Crystal, Space group, Case, Method, Remark, Result, experimental value
Cu₄HfTe₄, "I-42m, #121", -, r2SCAN+rVV10, -, net moment 0.00 μB/atom, -
ScHf₂Ti₆N₁₁, "C2/m, #12", -, PBEsol, -, energy of formation -1.70 eV/atom, -
MgBeGe₂As₄, "I-4, #82", -, HSE06, -, volume 22.2 Å³/atom, -
HfW₄Te₈, "F-43m, #216", "Va_Te⁰ center, under tellurium-rich conditions", r2SCAN+rVV10, -, defect formation energy 2.82 eV, -
VF4, P21/c, -, r2SCAN+rVV10, -, volume 12.1 Å³/atom, volume 12.83 Å³/atom (diffraction)
Mn₃Hf₂N₅, "R-3m, #166", -, r²SCAN, -, density 8.87 g/cm³; energy above competing phases 66 meV/atom; cohesive energy 5.76 eV/atom; states at Fermi level 0.09 per eV per atom, -
Ti2Cd2B3, P-3m1, (0001) surface, r²SCAN, "on (0001), nearest to Cd", barrier to splitting gaseous H2 in r2SCAN 1.62 eV; transition-state energy for splitting H2 in r2SCAN 1.62 eV, -
orthorhombic perovskite SrNbO₃, -, -, r²SCAN, -, volume 13.1 Å³/atom, volume 13.07 Å³/atom (diffraction)
Mg₄CrO₄N, "I4/mmm, #139", -, r2SCAN+rVV10, -, volume 9.1 Å³/atom, -
Gd₂IrTe, "Pnma, #62", -, r2SCAN+rVV10, -, surface energy of the lowest termination of the easiest face 0.67 J/m²; work function of the lowest termination of the easiest face 4.39 eV, -
Ni₃B, "Pnma, #62", "(010) surface, NSP calculation", r2SCAN+rVV10, -, surface energy 3.02 J/m2, -
BaSnF6, R-3, -, r²SCAN, -, computed least direct gap 6.38 eV, -
Y₃Sc₂Al₃O₁₂, "Ia-3d, #230", -, r²SCAN, -, net moment 0.00 μB/atom, -
Cs₅Ti₄O₆F₉, "P6₃/mmc, #194", -, HSE06, -, computed least direct gap 4.45 eV; computed band gap with spin-orbit coupling 4.35 eV; density 4.83 g/cm³; energy above competing phases 87 meV/atom, -
K₂CaSnO₄, "C2/m, #12", (31-1) surface, r²SCAN, "on (31−1), nearest to O and Sn", barrier to splitting adsorbed H2 in r2SCAN 0.61 eV; barrier to splitting gaseous H2 in r2SCAN 0.52 eV; transition-state energy for splitting H2 in r2SCAN 0.52 eV, -
Pt₂SbTe, "Pmmn, #59", -, r²SCAN, -, volume 21.5 Å³/atom, -
ZnCoP2S6, P21, -, r2SCAN+rVV10, -, bulk modulus 37 GPa, -
CrMn11P23N, P1, -, r²SCAN, -, bulk modulus 123 GPa, -
Ag2FeO4, Fd-3m, -, r²SCAN, -, largest atomic moment 1.32 μB; magnetisation 0.00 T; lead of parallel spins over the best other order -10 meV per magnetic atom, -
brookite TiO2, Pbca, -, r²SCAN, -, bulk modulus 216 GPa, "TiO2 (rutile, P42/mnm): bulk modulus 211 GPa"
cassiterite (SnO₂), -, -, r2SCAN+rVV10, -, density 6.95 g/cm³; energy above competing phases -548 meV/atom; cohesive energy 5.01 eV/atom, "density 6950 kg/m³ (tetragonal, 293 K), cohesive energy 4.76 eV per atom (heats of formation)"
HfTa₂C₂, "R-3m, #166", -, PBEsol, -, volume 13.0 Å³/atom, -
Ca3BN3, P4/mmm, (110) surface, r²SCAN, -, surface energy 0.69 J/m2, -
MgAl3SnN5, I-4, (310) surface, r²SCAN, may be polar, surface energy 2.21 J/m2, -